Computed values

NaRh2GeAs (space group I4mm) by r2SCAN meta-GGA -> volume 17.6 Å³/atom
NaNpMo2O8 (space group I-4) by r2SCAN+U -> volume 13.4 Å³/atom
LuNi2Si2 (space group I4/mmm) by r2SCAN meta-GGA -> volume 14.2 Å³/atom
Sr2CrPuO6 (space group P-1) by r2SCAN+U -> volume 13.3 Å³/atom
NaTlSrCl6 (space group P-31c) by r2SCAN+rVV10 -> volume 27.9 Å³/atom
Tl2NbBr2Cl4 (space group C2/m) by r2SCAN+rVV10 -> volume 27.9 Å³/atom
PuPdPb (space group P6_3/mmc) by r2SCAN meta-GGA -> volume 22.5 Å³/atom
C7H12Cl3NO4S (space group P-1) by r2SCAN+rVV10 -> volume 10.9 Å³/atom
CaAu2Zn3 (space group C2/m) by r2SCAN meta-GGA -> volume 19.5 Å³/atom
Pd14AgBi (space group P4/mmm) by r2SCAN meta-GGA -> volume 15.6 Å³/atom
Ni5Ir4 (space group I4/mmm) by r2SCAN meta-GGA -> volume 12.3 Å³/atom
Au5Sb (space group C2/m) by r2SCAN meta-GGA -> volume 18.8 Å³/atom
Mg14MnAl (space group Amm2) by r2SCAN meta-GGA -> volume 21.5 Å³/atom
LaPd2InGa2 (space group P-3m1) by r2SCAN meta-GGA -> volume 20.2 Å³/atom
SrNiAs2 (space group Cmcm) by r2SCAN meta-GGA -> volume 20.0 Å³/atom
Fe2Pd3Pt (space group Cmmm) by r2SCAN meta-GGA -> volume 14.2 Å³/atom
Sr2Ag4Ga3Al (space group P-4m2) by r2SCAN meta-GGA -> volume 21.8 Å³/atom
Co2HfGa (space group P4/mmm) by r2SCAN meta-GGA -> volume 13.6 Å³/atom
Ag5SiO4 (space group Pnnm) by r2SCAN meta-GGA -> volume 14.2 Å³/atom
Sr3YCrO6 (space group R-3c) by r2SCAN+U -> volume 14.1 Å³/atom
Nb3GeB (space group Cmcm) by r2SCAN meta-GGA -> volume 15.3 Å³/atom
strontium monogermanide (space group Pnma) by r2SCAN meta-GGA -> volume 28.6 Å³/atom [observed: SrGe (Cmcm): volume = 28.46 Å³/atom (diffraction)]
FrGdO2 (space group P6_3/mmc) by r2SCAN meta-GGA -> volume 19.9 Å³/atom
thorium heptaphosphide (space group P2_12_12_1) by r2SCAN meta-GGA -> volume 19.0 Å³/atom
Hf2FeNiIr2Al2 (space group P-4m2) by r2SCAN meta-GGA -> volume 14.8 Å³/atom
Zr5Rh3 (space group P6_3/mcm) by r2SCAN meta-GGA -> volume 19.2 Å³/atom
CuTeF6 (space group Cc) by r2SCAN+U -> volume 14.3 Å³/atom
CsInNbCl6 (space group C2/c) by r2SCAN+rVV10 -> volume 31.8 Å³/atom
Mn5NiPd6 (space group Immm) by r2SCAN meta-GGA -> volume 14.4 Å³/atom
Co2Be (space group I4/mmm) by r2SCAN meta-GGA -> volume 9.4 Å³/atom
Zr3Pt2In3 (space group P-62m) by r2SCAN meta-GGA -> volume 20.6 Å³/atom
PdPtAl3 (space group P3m1) by r2SCAN meta-GGA -> volume 15.9 Å³/atom